{"compound": "zinc-blende AlAs", "space_group": "F-43m", "system": "(110) surface, 8.1 Å film", "method": "MACE-MPA-0 (machine-learned potential)", "surface energy [J/m2]": 0.65}
{"compound": "Ge1 Si1 Ta1(010) slab", "space_group": "Fdd2", "system": "t_film = 8.7 Å", "method": "PET-OMat-S (machine-learned potential)", "surface energy [J/m2]": 1.69}
{"compound": "cubic CsPbCl3", "space_group": "Pm-3m", "method": "PET-OMat-S+D3(BJ) (machine-learned potential)", "volume [Å³/atom]": 36.4, "measured": "volume = 35.22 Å³/atom (diffraction)"}
{"compound": "Al3 B1 N4", "space_group": "Cmc21", "system": "neutral Cu in an interstitial position, 32 atoms per supercell, pure elements as reference", "method": "DFT-r2SCAN", "defect formation energy [eV]": 6.61}
{"compound": "Ge4 N8 Si1 Sn1", "space_group": "C2/m", "system": "neutral Si antisite on the Ge site (4-fold site), 28 atoms per supercell, pure elements as reference", "method": "DFT-PBE", "defect formation energy [eV]": -1.51}
{"compound": "As1 B2 Ga1 N2", "space_group": "Cm", "system": "neutral vacant B site (2-fold site), 36 atoms per supercell, pure elements as reference", "method": "DFT (LDA)", "defect formation energy [eV]": 0.74}
{"compound": "C40 MoSi2", "method": "DFT-r2SCAN", "lattice constant a [Å]": 4.584, "lattice constant c [Å]": 6.577, "measured": "a = 4.596, c = 6.55 Å (β, CrSi2 type)"}
{"compound": "Ge1 O8 Si2 Sn1", "space_group": "Immm", "method": "rigid-ion Morse (force field)", "highest zone-centre vibration of the computed cell [cm⁻¹]": 1022, "energy of mixing from GeSi3O8 and GeSn3O8 in the Immm structure [meV/atom]": 50.40}